First-principles data

Formula, Space group, Case, Theory, Result, lab value
Hf3Pd4P4, Pm, (10-1) surface, r2SCAN meta-GGA, surface energy 1.36 J/m², -
VZn2 (0001), P6/mmm, -, r2SCAN+D4, work function 3.39 eV, -
Mn9Cu3Ga4, P4/mmm, -, r2SCAN meta-GGA, shear modulus 45 GPa; Young's modulus 118 GPa, -
CoPd5Pb2Bi2Se4, P2/m, -, r2SCAN meta-GGA, net moment 0.00 μB per atom, -
wurtzite CdTe, P63mc, -, r2SCAN meta-GGA, volume 35.3 Å³ per atom, CdTe (F-43m): volume 34.01 Å³/atom (diffraction)
MnSiO4 (100), I4_1md, -, r2SCAN meta-GGA, ionization potential 7.21 eV, -
W2Fe3Si, P6_3/mmc, -, r2SCAN meta-GGA, density 12.33 g/cm³; cohesive energy 5.92 eV/atom; states at Fermi level 0.507 per eV per atom, -
La4NiTi2N7, P4_2/mmc, -, DFT (PBEsol), energy of formation -1.42 eV per atom, -
Rb10MnGa3Al6O20(OH)4, P1, -, r2SCAN+rVV10, energy above competing phases 31 meV/atom, -
Mn2Pd, I4/mmm, -, r2SCAN+rVV10, net moment 0.00 μB per atom, -
V3Tc3MnRu, P4mm, -, r2SCAN+rVV10, net moment 0.42 μB per atom, -
ScMo2N3, P63/mmc, -, r2SCAN meta-GGA, density 7.48 g/cm³; energy above competing phases 139 meV/atom; cohesive energy 5.90 eV/atom; states at Fermi level 0.60 per eV per atom, -